Simulation summary

Compound, Space group, System, Theory, V/N [Å³ per atom], experiment
In₂NP, P4̄m2, -, PET-OMAD-S (machine-learned potential), 20.0, -
V, Im-3m, at 10 GPa, EAM (force field), 13.2, V (Im-3m) at ambient pressure: volume = 13.88 Å³/atom (diffraction)